{"formula": "antifluorite Be2C", "xc": "AM05", "computed band gap [eV]": 1.03}
{"formula": "CaLa2S4", "sg": "I-42d", "case": "+2% (001) biaxial strain, out-of-plane dimension fixed", "xc": "GGA-PBEsol", "computed band gap [eV]": 2.05, "measured": "unstrained CaLa2S4 (Th3P4 type, I-43d): band gap = 2.7 eV (powder)"}
{"formula": "As2AlB3N6", "sg": "P3m1", "case": "at 4 GPa", "xc": "LDA", "computed band gap [eV]": 0.00}
{"formula": "MnNi3", "sg": "Pm-3m", "case": "+0.8% (110) biaxial strain", "xc": "LDA", "computed band gap [eV]": 0.00, "measured": "unstrained MnNi3 (ordered fcc, Pm-3m): band gap = 0 eV (metallic, no gap)"}
{"formula": "FeScTa2", "sg": "P4/mmm", "xc": "r2SCAN+rVV10", "computed band gap [eV]": 0.00}
{"formula": "PdRu", "sg": "P4/mmm", "case": "in the unit cell of MnPd", "xc": "LDA (VWN)", "computed band gap [eV]": 0.00}
{"formula": "CaCdCu4S8Sn2", "sg": "P-42m", "xc": "r2SCANh", "computed band gap [eV]": 1.20}
{"formula": "CsCl-type MnPt", "xc": "LDA", "remark": "not the ground state", "computed band gap [eV]": 0.00, "measured": "MnPt (P4/mmm): band gap = 0 eV (metallic, no gap)"}
{"formula": "HfO8Sn2Zr", "sg": "P-4m2", "xc": "GGA-PBE", "computed band gap [eV]": 3.31}
{"formula": "Pt7Si4", "sg": "P-6m2", "xc": "GGA-PBE", "computed band gap [eV]": 0.00}
{"formula": "NbS8TaW2", "sg": "P1", "case": "-3% (100) biaxial strain", "xc": "r²SCAN", "computed band gap [eV]": 0.00}
{"formula": "Pd5Ge2Si3", "sg": "C2/m", "case": "at 4 GPa", "xc": "GGA-PBEsol", "computed band gap [eV]": 0.00}
{"formula": "AsKO2", "sg": "Pbcm", "xc": "GGA-PBE", "computed band gap [eV]": 3.73}
{"formula": "rocksalt SSr", "xc": "revPBE", "computed band gap [eV]": 2.85, "measured": "band gap = 4.1 eV"}
{"formula": "WNb2", "sg": "P-3m1", "case": "+1% biaxial strain in the (0001) plane, other dimensions held", "xc": "GGA-PBE", "computed band gap [eV]": 0.00}
{"formula": "Sr2BiTaO6", "sg": "Amm2", "xc": "GGA-PBE", "computed band gap [eV]": 1.21}